First-principles data

Within rSCAN, cubic MgO in F-43m is found to have an energy relative to wurtzite of 36.80 meV per atom.
Within PBE+D3(BJ), trigonal TaWS<sub>2</sub>Se<sub>2</sub> in P3m1 ((0001) in-plane biaxial strain of -2.4%) is found to have a mean atomic volume of 18.5 Å^3/atom.
rutile VO2 in P42/mnm (-1.5% uniaxial strain along [001], other dimensions held) was studied in PET-OMat-S (machine-learned potential) (remark: doubtful: it relaxed to a cell whose proportions differ from the given one's by over 8%), where its energy relative to the unstrained structure equals 2.700 meV per atom and its uniaxial stress (+ tensile, − compressive) equals -5.489 GPa.
Within DFT-PBEsol, monoclinic Ce<sub>3</sub>ZrO<sub>8</sub> in C2/m ((100) in-plane biaxial strain of +1.5%) (remark: doubtful) is found to have a conduction-band effective mass of 7.60 m_0.
Within DFT-PBEsol, monoclinic HfNbNO<sub>3</sub> in P2<sub>1</sub> ((001) in-plane biaxial strain of -1.5%) is found to have a hole effective mass m<sub>h</sub>* harmonically averaged over directions of 1.553 m_0, an energy relative to the unstrained structure of 7.646 meV per atom and a mean in-plane stress σ<sub>∥</sub> (positive = tensile) of -7.269 GPa.
Sr2ZrSnO6 in Amm2 was studied in CHGNet 0.3.0 (machine-learned potential), where its mean atomic volume equals 14.4 Å^3/atom.
Within DFT-PBE, tetragonal Ba<sub>2</sub>TiSnO<sub>6</sub> in P4/mmm (uniaxially strained by +2.4% along [001]) is found to have a conduction-band effective mass of 0.38 m_0.
trigonal MoVSSe3 in P3m1 was studied in rev-vdW-DF2, where its theoretical bandgap energy equals 0.00 eV.
Within PBE0@PBE, trigonal GaAl<sub>2</sub>PAs<sub>2</sub> in P3m1 ((0001) in-plane biaxial strain of +1%) is found to have a theoretical bandgap energy of 2.67 eV.
monoclinic NiMo2RbO7 in P2/c was studied in PBE+U, where its largest local magnetic moment (spin contribution) equals 1.780 Bohr magnetons.
cubic LaAlO3 in Pm-3m (-2% uniaxial strain along [110]) was studied in PET-OMAD-S (machine-learned potential), where its mean atomic volume equals 10.8 Å^3/atom. Measurements on unstrained LaAlO3 (Pm-3m) find a volume of 11.11 Å³/atom (diffraction).
trigonal Te in P3121 (+1% biaxial strain in the (0001) plane) was studied in DFT-PBEsol, where its mean atomic volume equals 32.2 Å^3/atom. When unstrained Te (P3121) is measured, the volume is 33.94 Å³/atom (diffraction).
orthorhombic PtNi<sub>5</sub> in Cmmm (uniaxially strained by -1% along [001]) was studied in DFT-PBE, where its largest Ni–ligand distance in the first coordination shell equals 2.595 Å and its average transverse strain equals 0.377 %.
Within DFT-PBEsol, orthorhombic RuAs<sub>2</sub> in Pnnm (keeping the FeAs<sub>2</sub> lattice) is found to have a Hill-averaged shear modulus G<sub>H</sub> of 139.0 GPa and a Hill Young's modulus E<sub>H</sub> of 359.5 GPa.
monoclinic TiSnPtSe<sub>6</sub> in Cm was studied in PBE+D3(BJ), where its lattice constant a equals 18.61 Å, its unit cell dimension b equals 3.711 Å, its cell parameter along the c axis equals 5.775 Å, its volumetric mass density equals 6.957 g/cc, its average nearest-neighbor distance ⟨d<sub>NN</sub>⟩ equals 2.548 Å and its lattice parameter β (conventional cell) equals 90.48 degrees.
Ru4N3 in I4/mmm (on the lattice of Nb4N3) was studied in DFT (LDA), where its net spin moment equals 0.00 Bohr magnetons per atom.
Ho4Co3Ga16 in P4/mmm was studied in DFT-PBE, where its lattice constant a equals 6.017 Å and its cell parameter along the c axis equals 11.09 Å.
Within PBE+D4, tetragonal CuInO<sub>2</sub> in P4mm is found to have a density of electronic states g(E) within roughly 0.2 eV on either side of the Fermi level of 0.386 states/eV per atom.
Within DFT (LDA), trigonal TaTiCrC in P-3m1 is found to have an E<sub>f</sub> of -0.16 eV/atom.
Within DFT-PBEsol, B20 MnSi in P2<sub>1</sub>3 is found to have a mean atomic volume of 11.3 Å^3/atom. Experiment gives it a volume of 11.82 Å³/atom (diffraction).
monoclinic Hf<sub>2</sub>ZrTiS<sub>8</sub> in P2/m ([010], [001] shear strain component = +3.38%) was studied in DFT (LDA), where its energy relative to the unstrained structure equals 1.224 meV per atom and its shearing stress equals 0.573 GPa.
Within GLLB-SC, triclinic Bi<sub>3</sub>SbSTe<sub>5</sub> in P1 ([010], [100] shear strain component = +2.25%) is found to have a theoretical bandgap energy of 0.68 eV.
Within DFT-PBEsol, tetragonal KNiPS<sub>4</sub> in P4<sub>2</sub>/mnm ((001) in-plane biaxial strain of +1%) is found to have a conduction-band effective mass of 1.12 m_0.
In5P4As in I-4m2 (+0.75% biaxial strain in the (001) plane) was studied in DFT-r2SCAN, where its mean atomic volume equals 26.4 Å^3/atom.
orthorhombic Fe<sub>3</sub>Co<sub>3</sub>Pt<sub>2</sub> in Pmmm (uniaxially strained by +0.75% along [100]) was studied in DFT-PBEsol, where its lattice constant a equals 3.638 Å, its unit cell dimension b equals 3.634 Å, its cell parameter along the c axis equals 7.322 Å, its volumetric mass density equals 12.60 g/cc, its average nearest-neighbor distance ⟨d<sub>NN</sub>⟩ equals 2.552 Å and its shortest Pt–neighbor distance in the first coordination shell equals 2.567 Å.
Within PET-MAD-S 1.6 (machine-learned potential), trigonal Ga<sub>3</sub>AsSb<sub>2</sub> in P3m1 (uniaxially strained by +2.4% along [1-100]) is found to have an energy relative to the unstrained structure of 4.031 meV per atom and a uniaxial stress (+ tensile, − compressive) of 2.010 GPa.
Within PET-OMat-S (machine-learned potential), a sheet of ScInSe2Te (remark: without LO-TO splitting) is found to have a top zone-centre optical mode of 243 1/cm.
monoclinic SnGeSi<sub>4</sub>N<sub>8</sub> in Pm (uniaxially strained by -2.4% along [100]) was studied in DFT-PBE, where its largest Sn–ligand distance in the first coordination shell equals 2.038 Å and its average transverse strain equals 0.576 %.
cubic Ag<sub>2</sub>InGe in Fm-3m was studied in DFT-r2SCAN, where its density of electronic states g(E) within roughly 0.2 eV on either side of the Fermi level equals 0.484 states/eV per atom and its ⟨v<sub>F</sub>⟩ equals 9.242 10⁵ m/s.
Within DFT-PBE, trigonal ScTaS<sub>2</sub> in P-3m1 ((11-20) in-plane biaxial strain of +4.5%) (remark: doubtful) is found to have a density of electronic states g(E) within roughly 0.2 eV on either side of the Fermi level of 0.246 states/eV per atom and a ⟨v<sub>F</sub>⟩ of 3.155 10⁵ m/s.
trigonal SiO<sub>2</sub> in P3<sub>1</sub>21 (under 9 GPa) was studied in non-SCC DFTB (tight binding), where its mean atomic volume equals 10.3 Å^3/atom. Experiment gives SiO2 (P3221) at ambient pressure a volume of 12.56 Å³/atom (diffraction).
trigonal YAlN<sub>2</sub> in P3m1 was studied in SevenNet-0 (machine-learned potential), where its mean atomic volume equals 14.8 Å^3/atom.